With a learned potential, Reuss's bound at 300 K, on a structure that the potential relaxed and DFT didn't, we obtain for Cd3Sc2Ge3S12 (space group P312) a Reuss bulk modulus at 300 K from a machine-learning interatomic potential of 13.9 GPa.
Calculations on Li2O2 (space group C2/m) with a learned potential, Reuss's bound at 300 K, on a structure that the potential relaxed and DFT didn't yield a Reuss bulk modulus at 300 K from a machine-learning interatomic potential of 64.4 GPa. As measured, Li2O2 (P63/mmc) has a bulk modulus of 94.77 GPa (powder, synchrotron XRD in a diamond anvil cell to 57 GPa).
Calculations on Fe₂Co₇Al₂B₈ (space group Immm) with a learned potential, Reuss's bound at 300 K, on a structure that the potential relaxed and DFT didn't yield a Reuss bulk modulus at 300 K from a machine-learning interatomic potential of 228.4 GPa.
With a learned potential, Reuss's bound at 300 K, on a structure that the potential relaxed and DFT didn't, we obtain for Ba₂CrNbO₆ (space group Fm3̄m) a Reuss bulk modulus at 300 K from a machine-learning interatomic potential of 170.8 GPa.
With a learned potential, Reuss's bound at 300 K, on a structure that the potential relaxed and DFT didn't, we obtain for Os4Te3Se5 (space group R3) a Reuss bulk modulus at 300 K from a machine-learning interatomic potential of 156.6 GPa.
Calculations on NiMn₅N₅ (space group P4/mmm) with a learned potential, Reuss's bound at 300 K, on a structure that the potential relaxed and DFT didn't yield a Reuss bulk modulus at 300 K from a machine-learning interatomic potential of 151.3 GPa.
Calculations on La₃Au₃As₄ (space group I4̄3d) with a learned potential, Reuss's bound at 300 K, on a structure that the potential relaxed and DFT didn't yield a Reuss bulk modulus at 300 K from a machine-learning interatomic potential of 91.5 GPa.